Within MACE-MPA-0 (machine-learned potential), monoclinic Ti$_2$WNiSi$_4$ [Pm, No. 6] (-1% isotropic strain within the (100) plane) is found to have an energy relative to the unstrained structure of 1.875 meV/atom and a mean in-plane normal stress in the tension-positive convention of -2.171 GPa.
Within rigid-ion Morse (force field), hexagonal Mg$_2$ZnO$_3$ [P-6m2, No. 187] (uniaxial [1-100] strain of +2.4%) is found to have an atomic volume of 11 Å3/atom.
orthorhombic BaSrTi$_2$O$_6$ (BST 50/50) [Pmm2, No. 25] was studied in PBEsol, where its cell length a equals 3.933 Å, its lattice parameter b equals 7.860 Å, its unit-cell edge length c equals 3.981 Å, its density ρ equals 5.623 g/cm^3, its mean NN distance equals 2.078 Å and its shortest Ba–neighbor distance in the first coordination shell equals 2.765 Å.
Within LDA, SnPbSi [C2/m] is found to have a bulk modulus B$_0$ of 46 GPa.
MoSi [P213] was studied in WC, where its theoretical energy band gap equals 0.0 eV.
Within RPBE, rhombohedral Mg$_2$TiGeO$_6$ [R3, No. 146] ((0001) plane strained biaxially by +3.6%, remaining dimensions unchanged) is found to have a theoretical energy band gap of 2.7 eV.
Within PBE, GeBiSb3S7 [P3m1] is found to have a CBM effective mass of 0.21 m_e.
monoclinic GaAl$_2$As$_2$P [Cm, No. 8] (uniaxial [100] strain of +3.6%) was studied in r²SCAN+D3(BJ), where its CBM effective mass equals 0.34 m_e.
Within LDA, In5P2As2Sb [R3m] is found to have a cell length a of 4.268 Å, a unit-cell edge length c of 52.44 Å, a density ρ of 5.465 g/cm^3 and a mean NN distance of 2.582 Å.
Within PBEsol, alpha-MnTe [P63/mmc] (-0.5% uniaxial strain along [1-100]) is found to have a mean magnitude of the group velocity on the Fermi surface of 2.999 10⁵ m/s and a largest local magnetic moment (spin contribution) of 3.925 Bohr magnetons. Measurements on unstrained MnTe (NiAs type, P63/mmc) find an ordered moment of 5 μB (for Mn).
trigonal CaMg$_2$AsBi [P3m1, No. 156] was studied in PBEsol, where its atomic volume equals 26 Å3/atom.
tetragonal HfTiO$_4$ (hafnium titanate) [P-4m2, No. 115] was studied in PBEsol+U (remark: doubtful), where its CBM effective mass equals 1.09 m_e.
Nb3WO8 [Cmmm] was studied in PET-OMat-S (machine-learned potential), where its modulus of rigidity (Hill average) equals 91.20 GPa, its polycrystalline Young's modulus (Hill) equals 240.0 GPa, its Poisson's ratio from the Hill-averaged bulk and shear moduli equals 0.316, its longitudinal wave velocity of the polycrystalline aggregate equals 7.167 km s⁻¹, its aggregate shear-wave velocity V$_S$ equals 3.717 km s⁻¹ and its Debye temperature Θ$_D$ from the average sound velocity equals 535.4 K.
Within PBE0, HfZr2TiO8 [P-4m2] is found to have a theoretical minimum direct band gap of 4.551 eV.
Within CHGNet 0.3.0 (machine-learned potential), BN [F-43m] (-3% uniaxial strain along [111]) (remark: without LO-TO splitting) is found to have a highest optical phonon frequency at Γ of 809 cm-1. When unstrained BN (zinc blende (cubic), F-43m) is measured, the highest zone-centre phonon is 1056 cm⁻¹ (Raman scattering).
Within PBE+D3(BJ), HfSSe [P3m1] is found to have a theoretical minimum direct band gap of 1.574 eV.